In the lab, unstrained PdGe (Pnma) shows a volume of 15.75 Å³/atom (diffraction). MnP-type PdGe (Pnma) (-1.5% uniaxial strain along [001]) was studied in PET-OMAD-S (machine-learned potential), where its volume equals 15.7 Å³ per atom.

KCu4Se3 (potassium copper selenide) (P4/mmm) (+2.4% uniaxial strain along [100]) was studied in r²SCAN, where its volume equals 19.6 Å³ per atom.

Within PET-OMat-S (machine-learned potential), intermetallic AgCu2Al3 (Fmm2) (+1.6% biaxial strain in the (001) plane) is found to have a volume of 15.4 Å³ per atom.

ordered Hf0.25Zr0.5Ti0.25O2 (Cmm2) (-4.5% biaxial strain in the (001) plane) was studied in PET-OMAD-S+D3(BJ) (machine-learned potential), where its volume equals 11.2 Å³ per atom.

When unstrained MoN (P63mc) is measured, the volume is 10.01 Å³/atom (diffraction). Within LDA, delta-molybdenum mononitride (P63mc) (+2.25% biaxial strain in the (0001) plane) is found to have a volume of 10.0 Å³ per atom.

Within SevenNet-0 (machine-learned potential), HfVTi2O8 (Cmmm) is found to have a volume of 11.2 Å³ per atom.

Within GGA-PBEsol, K2NiF4-type ZrSr2O4 is found to have a volume of 15.3 Å³ per atom.

Y6V6P17 (yttrium vanadium phosphide) (Fmm2) was studied in GGA-PBE, where its volume equals 18.7 Å³ per atom.

Gd3Fe2AlGe2 (gadolinium iron aluminum germanide) (Cmcm) was studied in PBE+U, where its volume equals 20.6 Å³ per atom.

Within SevenNet-l3i5+D3(BJ) (machine-learned potential), Sn4S7Se (Cm) is found to have a volume of 23.1 Å³ per atom.

Experimentally, CdTe (F-43m) has a volume of 34.01 Å³/atom (diffraction). wurtzite cadmium telluride was studied in Stillinger-Weber (force field), where its volume equals 34.0 Å³ per atom.

ZrMoN2 (zirconium molybdenum nitride) (R-3m) (at 10 GPa) was studied in GGA-PBEsol, where its volume equals 10.5 Å³ per atom.

In the lab, Ge (Fd-3m) shows a volume of 22.64 Å³/atom (298 K, diffraction). diamond-cubic germanium was studied in GFN1-xTB (tight binding), where its volume equals 24.4 Å³ per atom.

Within rev-vdW-DF2, MoSSe (P-6m2) is found to have a volume of 19.1 Å³ per atom.

Within r²SCAN, Ge3Si (P-4m2) (-3% biaxial strain in the (100) plane) is found to have a volume of 21.1 Å³ per atom.

intermetallic Be12Mn (I4/mmm) was studied in PET-OMat-S (machine-learned potential), where its volume equals 8.1 Å³ per atom.

intermetallic Ag5InSn2 (Pmm2) (at 2 GPa) was studied in SCAN, where its volume equals 19.2 Å³ per atom.

Within r²SCAN, ThP2C (R-3m) is found to have a volume of 17.0 Å³ per atom.

MgTi2O4 (magnesium titanium oxide) (Fd-3m) (at 2.5 GPa) was studied in SCAN, where its volume equals 10.6 Å³ per atom.

ZnSiN2 (R3m) (-2.4% biaxial strain in the (0001) plane) was studied in r²SCAN, where its volume equals 10.1 Å³ per atom.

GeZr4O10 (I4/mmm) (at 16 GPa) was studied in r²SCAN+rVV10, where its volume equals 10.0 Å³ per atom.

Within PET-MAD-S 1.6+D3(BJ) (machine-learned potential), 1T-HfS2 (P-3m1) is found to have a volume of 22.4 Å³ per atom.

TiNbAl6 (Cmmm) (-1% uniaxial strain along [100]) was studied in GGA-PBEsol, where its volume equals 15.5 Å³ per atom.

Within PBE+U, Pb2ZrTiO6 (Amm2) is found to have a volume of 14.0 Å³ per atom.